We ran PBE+U on a (010)-oriented VO2 surface [Pnma, no. 62] (3.8 Å thick) and found that its maximum local spin moment is 1.150 μB.
We ran GGA-PBE on niobium replacing hafnium in HfZr2SiO8 [Cmmm, no. 65] (on 1 of 4 sublattice sites) (remark: doubtful) and found that its maximum local spin moment is 0.397 μB.
We ran GGA-PBE on a (110)-oriented thortveitite-type Cu2P2O7 surface (5.2 Å thick) and found that its maximum local spin moment is 0.574 μB.
When NiClBr [R3m, no. 160] is calculated with r2SCAN meta-GGA, the maximum local spin moment is 1.530 μB.
We ran PBE0 on neutral interstitial copper in NaSbTe2 [R-3m, no. 166] (cell size N_atoms = 28) and found that its maximum local spin moment is 0.040 μB.
We ran GGA-PBEsol on a (100)-oriented VTaO4 surface [Cmmm, no. 65] (13.1 Å thick) (remark: doubtful: differences from other cells or methods may come from unequal k-meshes, smearings or other settings) and found that its maximum local spin moment is 1.355 μB.
We ran GGA-PBEsol on vanadium replacing titanium (site 2 of 2) in ordered Hf0.25Zr0.25Ti0.5O2 [Imm2, no. 44] (on 1 of 6 sublattice sites) and found that its maximum local spin moment is 0.892 μB.
We ran HSE06 hybrid DFT on the (100) surface of ferrotapiolite (Ta2FeO6) (7.2 Å thick) and found that its maximum local spin moment is 3.700 μB.
We ran GGA-PBEsol on a (111)-oriented Pd3Gd surface [Pm-3m, no. 221] (9.4 Å thick) and found that its maximum local spin moment is 6.792 μB.
We ran PBEsol+U on a (001)-oriented rutile MnF2 surface [P42/mnm, no. 136] (8.3 Å thick) (remark: not the ground state) and found that its maximum local spin moment is 4.770 μB.
We ran GGA-PBE on In substituting for Pb in Pb2HfTiO6 [P4mm] (1 in 6) (remark: doubtful) and found that its maximum local spin moment is 0.176 μB.
When niobium replacing tin in ilmenite-type SnMnO3 (on 1 of 8 sublattice sites) is calculated with r2SCAN meta-GGA, the maximum local spin moment is 4.172 μB.
We ran DFT-LDA on nitrogen replacing oxygen (site 1 of 4) in CuCdMg4O6 [P2/m, no. 10] (x_N = 8.33%) and found that its maximum local spin moment is 0.631 μB.
When NaMnF4 [P21/c] is calculated with GGA-PBE, the maximum local spin moment is 3.643 μB. In experiments on it, the ordered moment is 3.52 μB (for Mn, neutron diffraction).
When a sheet of MnBi2Se2Te2 [R3m] (1 layer) is calculated with DFT-LDA, the maximum local spin moment is 4.603 μB.
We ran HSE06 hybrid DFT on ordered Ba0.5Sr0.5RuO3 [Imm2, no. 44] and found that its maximum local spin moment is 1.147 μB.
When Fe2ZnO4 [I41/amd, no. 141] is calculated with GGA-PBE, the maximum local spin moment is 3.785 μB. Measurements on Fe2ZnO4 (Fd-3m) find an ordered moment of 3 μB (single crystal, for Fe, 6 K, single-crystal neutron diffraction).
We ran GGA-PBE on a neutral missing tin atom in normal spinel SnZn2O4 (cell size N_atoms = 28) and found that its maximum local spin moment is 0.604 μB.
We ran GGA-PBE on MnNa3CPO7 [P21/m, no. 11] and found that its maximum local spin moment is 4.858 μB.
We ran r2SCAN meta-GGA on HfMnO3 [R3c, no. 161] and found that its maximum local spin moment is 3.983 μB.
When CrSiTe3 [R-3, no. 148] is calculated with DFT-LDA, the maximum local spin moment is 3.494 μB. As measured, it has an ordered moment of 2.8 μB (rhombohedral van der Waals layered, single crystal, for Cr, 2 K, isothermal magnetization).
When Bi2MnSe4 [P-1, no. 2] is calculated with HSE06 hybrid DFT (remark: not the ground state), the maximum local spin moment is 4.446 μB. In experiments on Bi2MnSe4 (C2/m), the ordered moment is 3.45 μB (single crystal, for Mn, 4.2 K, single-crystal neutron diffraction).
When nickel replacing cobalt (6-fold site) in Co3O4 [I41/amd, no. 141] (on 1 of 12 sublattice sites) is calculated with GGA-PBEsol, the maximum local spin moment is 2.284 μB.
We ran HSEsol on a neutral Ce vacancy in CeAs [Fm-3m] (32-atom cell) and found that its maximum local spin moment is 0.970 μB.